Crystal	Symmetry	System	Functional	Mean atomic volume [Å³/atom]	lab value
simple cubic Si	-	-	PET-OMat-S (machine-learned potential)	16.1	Si (Fd-3m): volume = 20.02 Å³/atom (diffraction)
rutile MoO₂	P4₂/mnm	uniaxial [110] strain of -1%	MACE-MPA-0 (machine-learned potential)	12.1	unstrained MoO2 (P42/mnm): volume = 11.02 Å³/atom (diffraction)